Computed values

- iron tribromide (space group R-3, #148), under biaxial strain of +2.4% in the (0001) plane: DFT (LDA) calculated minimum vertical band gap 0.368 eV
- L11 PtCu (space group R-3m, #166), under uniaxial strain of +2% in the [0001] direction: DFT (PBEsol) density of states N(E) averaged over approximately E_F ± 0.2 eV 0.410 states/eV per atom, mean Fermi velocity ⟨v_F⟩ 7.732 10⁵ m/s, elastic strain energy 4.866 meV/atom, uniaxial stress σ (positive in tension) 5.887 GPa
- Co4GeSi (space group P-6m2): PW91 average volume per atom 11.2 Å³/atom
- Ba2Hf2O5S (space group Pmmm), at 12 GPa: DFT (PBE) d_max from O to its first coordination shell 2.305 Å, ΔV/V -7.573 %
- rock-salt silver monobromide: DFT (LDA) (remark: without LO-TO splitting) ω_max(Γ) 97 cm-1 [expt.: highest zone-centre phonon 85 cm⁻¹ (25 K, far-infrared reflection)]
- ordered Ge0.75Si0.25O2 (space group C2/m, #12): DFT (PBE) calculated minimum vertical band gap 2.240 eV
- Cd3PSb (space group Pmm2, #25), under biaxial strain of +0.5% in the (001) plane: DFT (PBEsol) d_max from Cd to its first coordination shell 3.490 Å, relative change in the (001) interplanar spacing -0.548 %
- BaSr2Nb3O9 (space group P4/mmm, #123), -2.25% biaxial (001) strain at constant perpendicular cell length: PET-MAD-S 1.6 (machine-learned potential) elastic strain energy 19.79 meV/atom, mean in-plane normal stress in the tension-positive convention -11.26 GPa
- RhCu (space group Pmma, #51), under uniaxial strain of -1.2% in the [010] direction: DFT (PBE) average volume per atom 13.2 Å³/atom
- α-caesium lead triiodide (space group Pm-3m, #221), at a pressure of 4 GPa: GW (G₀W₀@PBE) calculated band gap 1.32 eV
- BaCaMgTeO6 (space group F-43m, #216), lattice fixed to that of BaSrMgTeO6: HSE06@PBE calculated minimum vertical band gap 3.986 eV
- ZrSi5N8 (space group I-4, #82): PET-OMAD-S (machine-learned potential) (remark: doubtful: the cell is unstable against strain in DFT) elastic stiffness constant C11 246.9 GPa, elastic stiffness constant C12 278.6 GPa, elastic stiffness constant C13 180.3 GPa, elastic stiffness constant C33 261.1 GPa, elastic stiffness constant C44 111.1 GPa